First-principles data

Compound, Space group, Case, Functional, Result, experimental value
ZnHg4Se2Te3, C2/m, -, PBEsol+D3(BJ), density of states within about 0.2 eV of the Fermi level 0.472 states/eV per atom, -
YFeB, P4/nmm, +3% biaxial strain in the (001) plane, LDA, "density of states within about 0.2 eV of the Fermi level 0.998 states/eV per atom; largest spin moment on one atom 0.000 μB; mean in-plane stress, positive in tension 3.898 GPa", -
S, I4/mmm, -, HSE06+D3(BJ), density of states within about 0.2 eV of the Fermi level 0.244 states/eV per atom; mean Fermi velocity 11.53 10⁵ m/s, -
L12 Fe3Ga, -, "under uniaxial strain of +2% in the [110] direction, other dimensions fixed", r²SCAN, "density of states within about 0.2 eV of the Fermi level 0.426 states/eV per atom; mean Fermi velocity 3.558 10⁵ m/s; spin polarisation near the Fermi level -36.59 %; largest spin moment on one atom 2.612 μB; energy relative to the unstrained cell 4.420 meV/atom; uniaxial stress, positive in tension 5.457 GPa", unstrained Fe3Ga (Fm-3m): ordered moment = 2.5 μB (for Fe)
La5CoSn, P4/mmm, "-3.6% (001) biaxial strain, out-of-plane dimension fixed", HSE, density of states within about 0.2 eV of the Fermi level 0.752 states/eV per atom, -
SrMg5, P6/mmm, -, LDA, density of states within about 0.2 eV of the Fermi level 0.570 states/eV per atom, -
Co3Ir2Si5, C2/m, "ε_[100] = +1.6%, uniaxial", GGA-PBEsol, "density of states within about 0.2 eV of the Fermi level 0.516 states/eV per atom; energy relative to the unstrained cell 1.271 meV/atom; uniaxial stress, positive in tension 2.122 GPa", -
MoSn2S4Se2, P-3m1, -, MS1, density of states within about 0.2 eV of the Fermi level 0.254 states/eV per atom, -
InPd2SnBi, C2/m, -, HSE, density of states within about 0.2 eV of the Fermi level 0.334 states/eV per atom, -
RbGeO, I4/mmm, at a pressure of 3 GPa, HSE, density of states within about 0.2 eV of the Fermi level 0.135 states/eV per atom, -
ThCuPO, P4/nmm, biaxially strained by +1% in the (110) plane, HSE, density of states within about 0.2 eV of the Fermi level 0.021 states/eV per atom, -
Sr2AgAuBi2, P-4m2, -1% uniaxial strain along [100], r²SCAN, "density of states within about 0.2 eV of the Fermi level 0.055 states/eV per atom; energy relative to the unstrained cell 0.453 meV/atom; uniaxial stress, positive in tension -0.481 GPa", -
CuGa2SiO6, P-6m2, -, r²SCAN+D3(BJ), density of states within about 0.2 eV of the Fermi level 0.164 states/eV per atom, -
Ta2GaSe2, R-3m, -, optB88-vdW, density of states within about 0.2 eV of the Fermi level 0.449 states/eV per atom, -
KU2Se6, Immm, -, MS-B86bl, density of states within about 0.2 eV of the Fermi level 1.207 states/eV per atom; spin polarisation near the Fermi level 91.71 %; largest spin moment on one atom 1.884 μB, -
Cr5Ir, P4/mmm, -, GGA-PBEsol, density of states within about 0.2 eV of the Fermi level 1.016 states/eV per atom; spin polarisation near the Fermi level 6.79 %; largest spin moment on one atom 0.413 μB, -